Computed values

Within DFT (LDA), a sheet of Pt4Tl2Bi3I3 (Cm) (1 layer) is found to have a calculated band gap of 1.18 eV.
An atomically thin sheet of orthorhombic Sn3ZnO4 (Pmm2) (2 monolayers) was studied in PBE+D3(BJ), where its calculated band gap equals 1.24 eV.
monoclinic MoSSe (Cm) was studied in HSE06@PBE, where its calculated band gap equals 1.19 eV. When MoSSe (Janus 1H monolayer, P3m1) is measured, the optical gap is 1.75 eV (monolayer, 77 K, photoluminescence).
Within DFT-PBEsol, the (100) facet of orthorhombic In2GaAs2Sb (Imm2) (8.6 Å thick layer) is found to have a calculated band gap of 0.95 eV.